## rocksalt CTa in #225, H interstitial
r²SCAN results
change in cell volume induced by one extra hydrogen atom: 3.9 Å^3
change in total magnetization of the cell upon insertion of one H atom: 0.00 μB

## F₆Hg₃S₂Si in #164
HSE06+D3 results
mean atomic volume: 16.8 Å3/atom

## Hf6PdAu in Pm-3
r²SCAN results
crystallographic density Dx: 14.30 g cm⁻³
formation energy with respect to competing phases: 95 meV/atom
cohesive energy: 5.98 eV/atom
N(EF): 1.04 per eV per atom

## AgAlLaO₆Ta in #129
r²SCAN results
ΔHf: -2.94 eV/atom

## OsRuSi₄ in #64
HSE06 results
calculated energy gap: 1.21 eV

## α-SnSe in Pnma
HSE06 results
calculated minimum vertical gap between the valence and conduction bands: 1.08 eV
calculated band gap including spin-orbit coupling: 0.90 eV
measured: smallest direct gap 1.05 eV (orthorhombic layered Pmcn, 300 K, polarised white-light reflection/transmission), band gap 0.9 eV (orthorhombic GeS type)

## Zr3PbB5 in P-6m2
r²SCAN results
bulk elastic modulus: 123 GPa

## Ir₄Mn₅PdRh in #129
r²SCAN results
mean atomic volume: 13.7 Å3/atom

## BaO₃Ru in #166
r²SCAN results
ΔHf: -2.03 eV/atom

## AgGaSi3H2Br3 in P-1
r2SCAN, without spin-orbit coupling, over all directions results
electron band mass: 0.39 m0

## OSSrZn in #186
r2SCAN+rVV10 results
net magnetic moment μ: 0.00 μ_B/atom

## In₆Ni₃Te(011) slab in #42, spin-restricted
r²SCAN results
surface energy γ: 0.59 J m⁻²

## Co₅Ni₁₀OsTe₃₂ in #12
r²SCAN results
mean atomic volume: 23.6 Å3/atom

## CuGaPt₆ in #225
r²SCAN results
mean atomic volume: 14.7 Å3/atom

## ramsdellite MnO2 in Pnma
r2SCAN+rVV10 results
crystallographic density Dx: 4.94 g cm⁻³
formation energy with respect to competing phases: 20 meV/atom
cohesive energy: 5.11 eV/atom
measured: density 4.83 g/cm³ (ramsdellite, measured specific gravity); MnO2 (phase not stated): cohesive energy 4.5 eV per atom

## MoO₇Te₂ in #2
HSE06 results
calculated minimum vertical gap between the valence and conduction bands: 4.13 eV
calculated band gap including spin-orbit coupling: 3.96 eV

## AgCd₂S₂Se₂Tl in #42
r²SCAN results
ΔHf: -0.50 eV/atom

## Ca₂HfO₈Sc₃ in #31
r²SCAN results
ΔHf: -3.58 eV/atom

## HoTe3 in P-3m1
r2SCAN+D4 results
mean atomic volume: 33.9 Å3/atom
measured: HoTe3 (Cmcm): volume 29.07 Å³/atom (300 K, diffraction)

## Bi₂N₄Ta₉ in #147
r²SCAN results
mean atomic volume: 17.2 Å3/atom

## La2Pt2O7 in Fd-3m, N on O's site
r2SCAN, against HSE06's band edges results
donor CTL below the CB minimum: 1.84 eV
defect acceptor level above the valence band edge: 2.02 eV
deepest defect energy level (above the VBM or below the CBM, whichever is closer): 0.66 eV
acceptor-related emission peak energy: 1.64 eV
classical energy barrier to non-radiative capture at the defect: 1.76 eV

## CdO₆Pt₃ in #65
HSE06 results
calculated minimum vertical gap between the valence and conduction bands: 1.21 eV

## MgN₂W in #187
r²SCAN results
crystallographic density Dx: 9.95 g cm⁻³
cohesive energy: 5.77 eV/atom

## Cd₂ClF₄H₄N in #62
r²SCAN results
mean atomic volume: 11.5 Å3/atom

## Zn3Si8N10 in P21/m
HSE06 results
calculated minimum vertical gap between the valence and conduction bands: 2.00 eV

## Zr5Pd5Cu2Au8 in P2/c, (010) surface
r²SCAN results
remark: on (010), next to Cu, Pd and Zr
energy of dissociatively adsorbed H₂ with adjacent fragments, using the r²SCAN functional: -0.92 eV

## MgO₆PdTe(101̄0) slab in #150
r²SCAN results
valence band maximum below the vacuum level: 7.21 eV

## AlCu₂Ni(111) slab in #123, slab: large
r²SCAN results
Ead of H using r²SCAN: -0.52 eV
r²SCAN adsorption energy of CH₃: 0.73 eV
difference in adsorption energy (H minus CH₃) at the r2SCAN level: -1.25 eV

## AsTe₂Zn₃ in #9
r²SCAN results
net magnetic moment μ: 0.00 μ_B/atom

## Al₂CaLi₂MgN₄ in #2
HSE06 results
calculated energy gap: 4.39 eV

## C₂₆Ca₂₇Se₉Si in #156
B3LYP results
mean atomic volume: 19.9 Å3/atom

## MgAl2GeSb4 in I-42m, interstitial H
the study of a defect (r2SCAN+rVV10, against HSE06's band edges) results
defect formation energy (DFE) with EF at the center of the band gap, under defect-favoring growth conditions: 1.72 eV